First-principles data

compound	symmetry	case	method	remark	result	experimental value
Cu5Sn2Te7	C2	copper-site indium (InCu) (site 2 of 3), 20% In-doped	PBEsol	-	lattice constant a 13.77 Å; lattice constant b 6.172 Å; lattice constant c 9.794 Å; mean distance from the doped site to its 4 nearest neighbours 2.830 Å; change in volume per atom 7.827 %	-
GaB2AsSb2	P3m1	boron-site silicon (SiB) (next to 3 As and 1 Sb), 1 out of 8	PBE	-	density of states within about 0.4 eV of the Fermi level 0.187 states/eV per atom	-
CdTl4OCl4	I4/mmm	neutral hydrogen in an interstitial position (H_i), 30-atom supercell, referenced to the pure elements	SevenNet-0 (machine-learned potential)	doubtful: it includes the strain energy of another functional's geometry	formation energy -0.47 eV	-
zincblende SnC	F-43m	(110) surface, 7.2-Å-thick slab passivated with hydrogen	LDA	-	electron affinity 2.62 eV	-
SnZr2GeO8	Immm	-	LDA	-	formation energy -2.89 eV per atom	-
PtPdSi2	Pmc21	-	PBE	-	density of states within about 0.2 eV of the Fermi level 0.254 states/eV per atom; shear modulus (Hill average) 67.67 GPa; Young's modulus (Hill average) 178.2 GPa	-
TiTaAl4	Amm2	(010) surface, 5.8 Å film	LDA	-	surface energy 2.04 J/m²	-
SrFe2As2	I4/mmm	-	PBE	doubtful	lattice constant a 3.969 Å; lattice constant c 11.60 Å; density 6.343 g/cm³; mean distance to the nearest neighbour 2.509 Å; shortest distance between two atoms 2.315 Å	a = 3.929, c = 12.317 Å, density 6.098 g/cm³ (ThCr2Si2 type, single crystal, 250 K, single-crystal x-ray diffraction)
B1 InN	-	(001) surface, 9.3 Å thick film	r²SCAN	-	calculated band gap 0.00 eV	bulk InN (P63mc): band gap 0.67 eV
AlBP2	P3m1	Ge substituting for B (site 3 of 3), 1 in 9	PBEsol	-	substitution energy 0.05 eV	-
Al3InAs4	Cm	(010) surface, 10.2 Å thick film	PBEsol	-	ionization potential 5.32 eV	-
Th2S3-type Ti2O3	-	(100) surface, 7.8 Å thick film	LDA+U	doubtful: it includes the strain energy of another functional's geometry	surface energy 1.66 J/m²	-
BiPbTi2O6	R3	-	rVV10	-	density of states within about 0.2 eV of the Fermi level 0.329 states/eV per atom	-
Ge	-	(110) surface, 14.3-Å-thick slab passivated with hydrogen	PBE	-	distance between the film's outermost nuclei other than H 12.12 Å; shortest distance between two atoms other than H 2.470 Å	-
Pd4SeO3	I-42m	-	MACE-MPA-0 (machine-learned potential)	-	transverse speed of sound in a polycrystal 1.843 km/s; elastic Debye temperature 252.2 K	-
Co	-	(001) film, about 9 Å thick, with ruthenium in place of the outermost cobalt	RPBE	-	work function 4.91 eV	-